barium calcium tungsten oxide Ba₂CaWO₆ (#87) | DFT (LDA) | computed bandgap energy 2.84 eV [experiment: optical gap = 3.6 eV (at room temperature, from the onset of optical absorption)]
intermetallic Lu₂Zr₃Al₃ (#38) | LDA+SOC | computed bandgap energy 0.00 eV
LaAsO₄ (#141) | GW (G0W0 from PBE) | computed bandgap energy 6.53 eV
magnesium cadmium zinc sulfide MgCdZn₂S₄ (#156), 40% unlike-species pairs, P3m1 ordering | HSE06@PBE | computed bandgap energy 2.70 eV
SnHfSi₂O₈ (#119), uniaxial [001] strain of -1% | HSE06@PBE | computed bandgap energy 4.83 eV
intermetallic InBi (#129), +0.5% biaxial strain parallel to (001) | DFT (LDA) | computed bandgap energy 0.00 eV
cubic V₂AlO₄, relaxed from Imma | DFT-PBEsol (remark: not the ground state) | computed bandgap energy 0.00 eV
ordered Cs₀.₂₅Rb₀.₇₅H (#221), uniaxial [110] strain of +1.5% | RPBE | computed bandgap energy 2.73 eV
LiNaB₂Cl₈ (#38) | HSE06@PBE | computed bandgap energy 6.93 eV
Pb2ZrSnO6 (Pm), on the lattice of Pb2ZrTiO6 | DFT (r2SCAN) | computed bandgap energy 2.73 eV
cadmium tin oxide CdSnO₃ (#155), uniaxial [11̄00] strain of +1.5% | HSE06@PBE | computed bandgap energy 2.01 eV [experiment: unstrained CdSnO3 (Pnma): optical gap = 3.0 eV (at an unstated temperature)]
ordered Ge₀.₂₅Si₀.₇₅O₂ (#10), -3.6% strain along [100], no Poisson relaxation | PBE0 | computed bandgap energy 6.70 eV
stannite Cu2ZnGeSe4 (I-42m), +1% biaxial strain in the (001) plane | DFT-PBEsol | computed bandgap energy 0.00 eV [experiment: unstrained Cu2ZnGeSe4 (phase not stated): band gap = 1.6 eV (direct)]
SrAl2SnO6 (I-42m) | hybrid DFT (HSE06) | computed bandgap energy 2.35 eV
SrBaOSe (#123), under 6 GPa pressure | DFT-PBE | computed bandgap energy 1.55 eV
SnPbSTe (#160) | DFT (LDA) | computed bandgap energy 0.15 eV
intermetallic In₂AgZn (#225), cell parameters taken from Mg₂AgZn | DFT-PBE | computed bandgap energy 0.00 eV
yttrium aluminum oxide YAlO₃ (#74) | GW (G0W0 from PBE) | computed bandgap energy 6.37 eV
Fe3Si (Fm-3m) | AM05 | computed bandgap energy 0.00 eV [experiment: band gap = 0 eV (metallic, no gap)]
intermetallic PtCu₃ (#221) | revPBE | computed bandgap energy 0.00 eV [experiment: band gap = 0 eV (ordered L1_2, metallic, no gap)]
intermetallic YPtBi (#216), uniaxial [111] strain of -2% | DFT-PBE | computed bandgap energy 0.00 eV
lead zirconium titanium oxide Pb₂ZrTiO₆ (#25), +1% biaxial strain parallel to (001) | hybrid DFT (HSE06) | computed bandgap energy 3.43 eV
Hf2VCN2 (Immm), +2.4% biaxial strain in the (001) plane | DFT (LDA) (remark: doubtful) | computed bandgap energy 0.00 eV
Hg5Se2Te3 (Cm), on the lattice of Cd5Se2Te3 | WC | computed bandgap energy 0.00 eV